At the the RPA on the bulk modulus (on r2SCAN's orbitals) level, WSi (P4/nmm) shows a B0 (RPA) of 248 GPa.
According to r2SCAN meta-GGA, SrZnSb3 (P2_1/m) has a formation energy of -0.54 eV/atom.
At the r2SCAN meta-GGA level, SrMnN2 (P4/nmm) shows a total magnetic moment per atom of 0.00 μ_B/atom.
According to r2SCAN meta-GGA, GaB (P-3) has a volumetric mass density of 5.07 g/cm3, an energy above the convex hull of competing phases of 248 meV/atom, an atomisation energy per atom of 4.27 eV/atom and a D(EF) of 0.27 per eV per atom.
At the r2SCAN+U level, Rb3Cu2O5 (Cmcm) shows a volume per atom of 21.6 Å3/atom.
At the r2SCAN meta-GGA level, chromium gallium carbide (P6_3/mmc) shows a volume per atom of 11.9 Å3/atom.
According to r2SCAN meta-GGA, SrSc3As3 (R3m) (remark: the magnetic order is undecided) has a total magnetic moment per atom of 0.04 μ_B/atom.
At the r2SCAN+rVV10 level, chalcopyrite zinc germanium arsenide shows a total magnetic moment per atom of 0.00 μ_B/atom.
At the r2SCAN+U level, FeIn2Al2O6N (P6_3mc) shows a K0 of 200 GPa.
At the r2SCAN meta-GGA level, TiNbN2 (P6_3/mmc) shows a formation energy of -1.60 eV/atom.
According to r2SCAN meta-GGA, Li12La3As7 (P1) has a formation energy of -1.08 eV/atom.
At the r2SCAN meta-GGA level, rutile germania (P4_2/mnm) (spin-unpolarized) shows a formation energy of -1.82 eV/atom. In the lab, GeO2 (P42/mnm) shows a formation enthalpy of -580.1 kJ/mol, or -2.004 eV/atom (298.15 K).
According to r2SCAN+rVV10, defect chalcopyrite zinc gallium telluride has a volumetric mass density of 5.64 g/cm3, an energy above the convex hull of competing phases of -17 meV/atom and an atomisation energy per atom of 2.98 eV/atom. When it is measured, the density is 5.67 g/cm³ (defect chalcopyrite, structure type marked uncertain).
At the r2SCAN meta-GGA level, spinel Cu2GeO4 (I41/amd) shows a largest local moment of 0.67 Bohr magnetons, a magnetisation μ0M of 0.00 T and a magnetic energy difference ΔE = E_other − EFM (lowest-energy other order) of -22.5 meV per magnetic atom. Experiment gives it an ordered moment of 0.89 μB (for Cu, 2 K, neutron powder diffraction).
According to r2SCAN meta-GGA, Co3Si5 (C2/m) has a volume per atom of 11.8 Å3/atom.
At the r2SCAN meta-GGA level, NaRh2NbO6 (R-3) (spin-unpolarized) shows a volume per atom of 11.7 Å3/atom.
According to r2SCAN meta-GGA, the (001) surface of KNaVMoO6 (P4/nmm) has a work function φ of 2.28 eV.
According to r2SCAN+rVV10, Y2Co2Se5 (P-1) has a formation energy of -1.26 eV/atom.
At the r2SCAN meta-GGA level, Bi3RuO7 (C222_1) shows a volumetric mass density of 8.90 g/cm3, an energy above the convex hull of competing phases of 14 meV/atom and an atomisation energy per atom of 4.24 eV/atom.
According to r2SCAN+DMFT at 600 K with a fixed double counting, B20 manganese monosilicide (double counting: fixed, bands: r2scan, kelvin: 600) has a proportion of states on the magnetic ions at the poorer edge of the DMFT band gap, defined as 0 if the gap is absent or set by a broad band of 0.00 %.
At the r2SCAN meta-GGA level, La3AgO5 (C2/m) shows a calculated bandgap energy of 3.01 eV.
At the r2SCAN meta-GGA level, GaOsO4 (Cmmm) shows a volume per atom of 10.4 Å3/atom.
At the r2SCAN+rVV10 level, andalusite (Al2SiO5) shows a formation energy of -3.25 eV/atom. Experimentally, it has a formation enthalpy of -2590 kJ/mol (andalusite, 298 K, assessed for consistency with phase equilibria).
At the r2SCAN meta-GGA level, MgAlGeN3 (P2_1) shows a total magnetic moment per atom of 0.00 μ_B/atom.